DFT results

Task: estimate the MACE-MPA-0 (machine-learned potential) result for RuNbO4 (Cmmm).
Answer: volume per atom 11.7 A^3/atom

In the lab, Mn2P2O7 (C2/m) shows a volume of 11.45 Å³/atom (diffraction).
Task: estimate the GGA-PBEsol result for thortveitite-type manganese pyrophosphate (C2/m) (remark: not the ground state).
Answer: volume per atom 11.4 A^3/atom

Q: What does r²SCAN give for Ba3Sr (Fm-3m)?
A: The volume per atom is 62.7 A^3/atom.

Q: What does r2SCAN+rVV10 give for L12 Pd3Au?
A: The volume per atom is 15.3 A^3/atom.